{"formula": "vacancy-ordered double perovskite Cs2SnCl6", "sg": "Fm-3m", "case": "(111) surface, 17.9 Å film", "xc": "DFT (PBEsol)", "VBM depth below vacuum [eV]": 6.82}
{"formula": "BN", "case": "substitutional Se impurity at the N site in a sheet, 1 in 16", "xc": "DFT (PBE)", "remark": "doubtful", "VBM depth below vacuum [eV]": 2.78}
{"formula": "GaN", "case": "(110)-cut slab, about 8 Å thick, with In for the outermost Ga", "xc": "LAK", "VBM depth below vacuum [eV]": 4.84}
{"formula": "SnSi2Ge3", "sg": "Imm2", "case": "(010) surface, 6.1 Å film, hydrogen-capped", "xc": "LAK", "VBM depth below vacuum [eV]": 4.38}
{"formula": "KCsTe₃", "sg": "No. 36", "case": "(110) surface plane, 6.9 Å film", "xc": "HSE06@PBE", "VBM depth below vacuum [eV]": 4.77}
{"formula": "ZnMgO₂", "case": "(110)-cut slab, about 8 Å thick ({100} on the underlying cubic axes)", "xc": "WC", "VBM depth below vacuum [eV]": 4.57}
{"formula": "TlCsClI", "sg": "No. 99", "case": "(110) surface plane, 10.5 Å film", "xc": "DFT (PBEsol)", "VBM depth below vacuum [eV]": 4.96}
{"formula": "GeSb₂SeTe₃", "sg": "No. 160", "case": "2D form, 1 layer", "xc": "DFT-LDA", "remark": "doubtful", "VBM depth below vacuum [eV]": 4.60}
{"formula": "ZrSe₃", "sg": "No. 11", "case": "2D form, 2 layers", "xc": "r2SCAN+rVV10", "VBM depth below vacuum [eV]": 5.62}
{"formula": "WSSe", "case": "neutral W vacancy in a sheet, 36-atom cell", "xc": "DFT (PBE)", "remark": "doubtful", "VBM depth below vacuum [eV]": 4.93}
{"formula": "Al2Ga2TeSeS2", "case": "sheet", "xc": "DFT-LDA", "remark": "doubtful", "VBM depth below vacuum [eV]": 5.47}
{"formula": "SnO₂", "case": "(100)-cut slab, about 7 Å thick, with S for the outermost O", "xc": "PBE0@PBE", "VBM depth below vacuum [eV]": 7.09}
{"formula": "GaSb", "case": "(110)-cut slab, about 9 Å thick, with P for the outermost Sb", "xc": "HSE06@PBE", "VBM depth below vacuum [eV]": 5.15}
{"formula": "Al₂TeSe", "case": "substitutional Bi impurity at the Se site in a sheet, 1 in 12", "xc": "DFT (PBE)", "remark": "doubtful", "VBM depth below vacuum [eV]": 5.17}
{"formula": "wurtzite ZnO", "sg": "No. 186", "case": "(101̄0) surface plane, 14.2 Å film", "expt.": "ionisation energy 8 eV ((10-10) face)", "xc": "PBE+D3", "VBM depth below vacuum [eV]": 5.82}
{"formula": "GeSiO₄", "sg": "No. 109", "case": "(110) surface plane, 4.3 Å film", "xc": "SCAN", "VBM depth below vacuum [eV]": 9.11}